SevenNet-l3i5+D3(BJ) (machine-learned potential) gives Mg2LaTaO6 in C2/m, #12 a shear modulus (VRH average) of 40.17 GPa, a Hill Young's modulus EH of 108.8 GPa, an isotropic Poisson ratio (VRH) of 0.355, a polycrystalline longitudinal elastic wave velocity vl of 5.572 km/s, a transverse sound velocity vt of the polycrystalline aggregate of 2.644 km/s and a Debye temperature from elastic wave velocities of 372.6 K. In the lab, unstrained RuAl (Pm-3m) shows a shear modulus of 106 GPa (polycrystal, experimental column of Table 8), a Young's modulus of 267 GPa and a Poisson's ratio of 0.28 (polycrystal, experimental column of Table 8). SevenNet-l3i5 (machine-learned potential) predicts that RuAl in Pm-3m, #221 (on the lattice of NiAl) has a shear modulus (VRH average) of 116.8 GPa, a Hill Young's modulus EH of 311.6 GPa, a single-crystal elastic constant C11 of 494.9 GPa, a single-crystal elastic constant C12 of 221.3 GPa, a single-crystal elastic constant C44 of 105.1 GPa and an isotropic Poisson ratio (VRH) of 0.334. PET-MAD-S 1.6 (machine-learned potential) gives Cs2SBrF6 in Fm-3m, #225 a shear modulus (VRH average) of 7.54 GPa, a Hill Young's modulus EH of 19.65 GPa, a single-crystal elastic constant C11 of 39.74 GPa, a single-crystal elastic constant C12 of 5.04 GPa, a single-crystal elastic constant C44 of 3.98 GPa and an isotropic Poisson ratio (VRH) of 0.303. PET-OMat-S (machine-learned potential) gives La2FeAlO6 in P4/mmm, #123 a shear modulus (VRH average) of 108.9 GPa, a Hill Young's modulus EH of 254.3 GPa, a single-crystal elastic constant C11 of 253.7 GPa, a single-crystal elastic constant C12 of 65.04 GPa, a single-crystal elastic constant C13 of 60.50 GPa and a single-crystal elastic constant C33 of 270.3 GPa.